DFT results

Ca2Cu2AsSb [P-6m2, hexagonal] by DFT-r2SCAN => average volume per atom 21.6 Å³/atom
GeSSe [P21/c, monoclinic] by HSE06+D3(BJ) => theoretical band gap Eg 2.37 eV
2H-zinc(II) sulfide, Bi substitutional on Zn, 1 of 18 replaced by DFT (LDA) (remark: doubtful) => net spin magnetic moment per cell 0.250 μB, maximum site-projected spin moment 0.122 μB
MgPd7As2Te2 [I4/mmm, tetragonal], Se substitutional on Te, 1 of 4 replaced by N12 => DOS within ~0.4 eV of EF 0.420 states/eV per atom
Y2Al3Si2 [C2/m] by DFT-r2SCAN => average volume per atom 19.0 Å³/atom [observed: volume 19.11 Å³/atom (293 K, diffraction)]
UPd2Ga [Pnma, orthorhombic] by DFT-PBEsol => unit-cell parameter a 7.739 Å, unit cell dimension b 6.706 Å, unit cell dimension c 5.517 Å
Ba2SnBi2 [P4/mbm] by DFT-r2SCAN => average volume per atom 38.3 Å³/atom
HfGeO4 [I41/a], Cu substituting for Hf, 1 in 8 by DFT-r2SCAN => unit-cell parameter a 4.842 Å, unit cell dimension c 10.58 Å, average nearest-neighbor distance at the 8-coordinate dopant site 2.243 Å, atomic volume change ΔΩ/Ω0 0.028 %
TaNbN2 [P-62m], neutral Ta vacancy (site 2 of 2), 36-atom cell by DFT-HSE06 => DOS within ~0.4 eV of EF 0.117 states/eV per atom
NaH4AsO5 [P21/m, monoclinic], N substitutional on O (next to 1 As and 3 H), 5% N-doped by DFT-PBEsol (remark: doubtful: the cells may differ in a second way, such as a distortion that only some of them made, so their differences needn't come from the stated change) => maximum site-projected spin moment 0.208 μB
Zr2Co2Al [C2/m, monoclinic] by DFT-PBEsol (remark: doubtful: it relaxed to a cell whose proportions differ from the given one's by over 8%) => DOS within ~0.4 eV of EF 0.921 states/eV per atom
Ta8VMo [Cm, monoclinic] by MACE-MPA-0 (machine-learned potential) => average volume per atom 17.5 Å³/atom
MnAg3Se4 [I-42m, tetragonal] by r2SCAN+rVV10 (remark: doubtful: it includes the strain energy of another functional's geometry) => E_form -0.18 eV/atom
sodium zinc antimonide (NaZnSb) [P4/nmm, tetragonal], neutral Na vacancy, (001) biaxial strain ε = -1.5%, 24-atom cell, relative to the pure elements by PET-OMAD-S (machine-learned potential) => defect formation energy 1.15 eV
CaZnAs [C2/m], (010) surface, 10.5 Å film by PBEsol+U => electron affinity χ 3.07 eV
BaNi4Au8 [I4/mmm, tetragonal], neutral Ni interstitial, calculated in a cell of 26 atoms by DFT-r2SCAN => maximum atomic displacement in the host lattice 1.026 Å
RuNi3Si4 [R3], neutral Ni-on-Si antisite (next to 5 Ni, 2 Ru and 6 Si), 32-atom cell, from the pure elements by optB86b-vdW (remark: doubtful: it includes the strain energy of another functional's geometry) => defect formation energy -0.23 eV
CaRuRhAs2 [I-4m2, tetragonal] by MS-B86bl (remark: doubtful: it includes the strain energy of another functional's geometry) => E_form -0.75 eV/atom
Zn2Cu3NiSe8 [Imm2, orthorhombic] by PET-OMat-S (machine-learned potential) => E_form -0.15 eV/atom
(10-10)-oriented HfPdNiAl surface [P63mc, hexagonal], d_slab = 10.8 Å by GAM (remark: doubtful: it includes the strain energy of another functional's geometry) => surface energy σ 2.36 J m⁻²
CrPd4, slab model of the (001) surface, around 8 angstroms thick, outermost chromium swapped out for tantalum by DFT-PBEsol => net spin moment 0.37 μB per atom
K4SrCd3Bi4 [I-42m, tetragonal] by DFT-PBEsol => G_VRH 10.02 GPa, aggregate Young's modulus Y (VRH) 25.67 GPa, max. Γ phonon freq. (computed cell) 150.6 cm^-1, energy of mixing ΔE_mix (reference states: KSrBi and KCdBi, both in space group P4/nmm) -4.836 meV/atom, Poisson's ratio νH in the Hill approximation 0.281, longitudinal acoustic velocity (polycrystalline average) 2.436 km s⁻¹
(11-20)-oriented BaPtAl2 surface [R3m, rhombohedral], d_slab = 10.9 Å by DFT-PBEsol => theoretical band gap Eg 0.00 eV
CrPd14Ag [P4/mmm] by DFT-PBEsol => DOS within ~0.4 eV of EF 1.368 states/eV per atom, electron spin polarization in an energy window around EF 19.67 %, maximum site-projected spin moment 2.768 μB
(110)-oriented ThAu2In surface [Fm-3m, cubic], d_slab = 12.5 Å by rev-vdW-DF2 => WF 4.24 eV
Nb2WCu2Al4 [Cm, monoclinic] by SevenNet-l3i5 (machine-learned potential) => G_VRH 47.46 GPa, aggregate Young's modulus Y (VRH) 128.6 GPa, max. Γ phonon freq. (computed cell) 407.4 cm^-1, Poisson's ratio νH in the Hill approximation 0.355, longitudinal acoustic velocity (polycrystalline average) 5.396 km s⁻¹, shear sound speed (polycrystalline) 2.558 km s⁻¹
Ca3PdGe3 [Cmcm, orthorhombic], neutral Ge interstitial, 28-atom host supercell, chemical potentials taken from the elemental phases by r2SCAN+D3(BJ) (remark: doubtful: it includes the strain energy of another functional's geometry) => defect formation energy 1.06 eV
ScFeIn5 [Pmmm], Cr substituting for Fe, 1 in 4 by DFT-r2SCAN => unit-cell parameter a 4.576 Å, unit cell dimension b 4.579 Å, unit cell dimension c 7.370 Å, average nearest-neighbor distance at the 8-coordinate dopant site 2.790 Å, atomic volume change ΔΩ/Ω0 1.498 %
carborundum (SiC) [P3m1, trigonal], Se substitutional on C (site 5 of 5), 1 of 20 replaced by r2SCAN-L => substitution energy 4.09 eV
RuCo2Ni [R3m], (11-20) surface, 5.1 Å film by DFT-PBEsol => DOS within ~0.2 eV of EF 1.443 states/eV per atom, electron spin polarization in an energy window around EF -31.13 %, maximum site-projected spin moment 1.903 μB
(001)-oriented Ca8Y surface [I4/mmm, tetragonal], d_slab = 8.2 Å by DFT (LDA) (remark: doubtful: it includes the strain energy of another functional's geometry) => surface energy σ 0.54 J m⁻²
SrAl, slab model of the (11-20) surface, around 9 angstroms thick, outermost aluminum swapped out for gallium by DFT-PBEsol => WF 3.10 eV